{"compound": "rhombohedral Ta4Na2O11", "space_group": "R-3c, #167", "method": "DFT (LDA)", "remark": "doubtful: it includes the strain energy of another functional's geometry", "ΔE_f [eV/atom]": -3.08}
{"compound": "L12 AgAu3", "space_group": "Pm-3m", "method": "PET-OMat-S (machine-learned potential)", "ΔE_f [eV/atom]": -0.06}
{"compound": "ZrTiSeTe3", "space_group": "Pm", "method": "DFT (LDA)", "remark": "doubtful: it includes the strain energy of another functional's geometry", "ΔE_f [eV/atom]": -0.91}
{"compound": "Mg2ZnHgSeTe3", "space_group": "Aem2", "method": "PW91", "remark": "doubtful: it includes the strain energy of another functional's geometry", "ΔE_f [eV/atom]": -0.67}
{"compound": "ordered CrI0.5Br2.5", "system": "two-dimensional structure", "method": "vdW-DF2", "remark": "doubtful: it includes the strain energy of another functional's geometry", "ΔE_f [eV/atom]": -1.02}
{"compound": "Mg2Zn3O5", "space_group": "Imm2", "method": "DFT-r2SCAN", "remark": "doubtful: it includes the strain energy of another functional's geometry", "ΔE_f [eV/atom]": -2.11}
{"compound": "trigonal Mg3P2 (magnesium phosphide)", "space_group": "P-3m1, #164", "method": "DFT-PBE", "remark": "doubtful: it includes the strain energy of another functional's geometry", "ΔE_f [eV/atom]": -0.67, "measured": "Mg3P2 (Ia-3): formation enthalpy -464 kJ/mol (298 K)"}
{"compound": "AlB2-type hafnium diboride", "method": "DFT-r2SCAN", "ΔE_f [eV/atom]": -1.08, "measured": "formation enthalpy -328.5 kJ/mol (298 K, fluorine bomb calorimetry)"}
{"compound": "HfN", "space_group": "P63/mmc", "method": "DFT-PBE", "remark": "doubtful: it includes the strain energy of another functional's geometry", "ΔE_f [eV/atom]": -1.72, "measured": "HfN (Fm-3m): formation enthalpy -371 kJ/mol"}
{"compound": "C14 ZrAl2", "space_group": "P63/mmc", "method": "DFT-PBEsol", "ΔE_f [eV/atom]": -0.55, "measured": "formation enthalpy -168.9 kJ/mol, or -0.5835 eV/atom (C14 Laves, MgZn2 type (hP12), 298 K, solution calorimetry in liquid Al)"}
{"compound": "CoNiCu", "space_group": "P3m1", "method": "DFT-PBEsol", "ΔE_f [eV/atom]": 0.06}
{"compound": "trigonal Al2Bi2Rb2O7", "space_group": "P-3m1, #164", "method": "DFT-PBE", "ΔE_f [eV/atom]": -2.05}
{"compound": "orthorhombic ordered RbAg4Te1.5Se1.5", "space_group": "Pmm2, #25", "method": "MACE-MPA-0 (machine-learned potential)", "ΔE_f [eV/atom]": -0.33}
{"compound": "tetragonal ordered Cd0.25Mg0.25Zn0.5Se", "space_group": "P-42m, #111", "method": "PBEsol+D3(BJ)", "remark": "doubtful: it includes the strain energy of another functional's geometry", "ΔE_f [eV/atom]": -0.67}
{"compound": "rhombohedral GeSb2Se4", "space_group": "R3m, #160", "method": "DFT-r2SCAN", "remark": "doubtful: it includes the strain energy of another functional's geometry", "ΔE_f [eV/atom]": -0.21}
{"compound": "monoclinic GeSi3C3Sn", "space_group": "Cm, #8", "method": "DFT-PBE", "ΔE_f [eV/atom]": 0.26}